First-principles data

According to PBEsol+D3(BJ), bcc SF6 (Im-3m) has a frequency of the lowest Γ-point optical mode (negative values denote imaginary frequencies) of -110.5 cm-1.

At the LDA level, La2Zn2AlGa (Cm) shows a cell volume per atom of 21.4 Å³ per atom.

At the HSE06 level, Sr₄HfGe₃O₁₂ (P1̄, #2) shows a calculated lowest direct band-gap energy E_dir of 4.029 eV.

According to N12, BiTe₃ (P4/mmm, #123) has a cell volume per atom of 32.3 Å³ per atom.

At the MS1 level, Rb₂PdH₆ (Fm3̄m, #225) shows a CBM effective mass of 0.74 m₀.

At the r2SCAN level, ZrIr (Cmcm, #63) shows a cell volume per atom of 17.7 Å³ per atom. In the lab, ZrIr (Pm-3m) shows a volume of 18.26 Å³/atom (diffraction).

At the Stillinger-Weber (force field) level, wurtzite CdSe (-2% equibiaxial strain in (101̄0)) shows a cell volume per atom of 26.9 Å³ per atom. In the lab, unstrained CdSe (P63mc) shows a volume of 28.05 Å³/atom (diffraction).

At the r2SCAN level, In₂Ga₂N₃Sb (R3m, #160) shows a lattice parameter a of 3.587 Å, a cell length c of 37.15 Å, a ρ of 6.411 g/cm3, a nearest-neighbor distance averaged over all atoms of 2.135 Å, a shortest center-to-vertex distance in the Ga coordination polyhedron of 1.900 Å and a distance from Ga to its farthest first-shell neighbor of 2.119 Å.

According to PBEsol, Zn2SnSiSb2P2 (P1) has a CBM effective mass of 0.30 m₀.

At the r2SCAN level, NbCrN (P4/nmm) (+4.5% shear strain between [100] and [001]) (remark: without LO-TO splitting) shows a highest-frequency Γ mode without LO–TO splitting of 577 cm-1.

According to r2SCAN, LuIr₂Al₃ (P6/mmm, #191) has a ρ(300 K) of 18.5 uOhm cm.

At the MACE-MPA-0 (machine-learned potential) level, TiCu₄Al (Cmmm, #65) shows a cell volume per atom of 13.0 Å³ per atom.

At the PET-MAD-S 1.6 (machine-learned potential) level, CuGaSTe (I2₁2₁2₁, #24) shows a frequency of the lowest Γ-point optical mode (negative values denote imaginary frequencies) of 59.57 cm-1.

At the rVV10 level, W2TiMoSe8 (P3m1) shows an elastic tensor component C44 of 11.11 GPa and a VRH Poisson's ratio of 0.260.

According to PBEsol, PtCu₂In (I4̄m2, #119) has an enthalpy of formation of -0.21 eV atom⁻¹.

According to MACE-MPA-0 (machine-learned potential), MgAg₂SnTe₄ (I4̄, #82) (+2.4% [100] uniaxial strain) has an energy relative to the unstrained structure of 1.052 meV per atom and a uniaxial stress σ (positive in tension) of 0.418 GPa.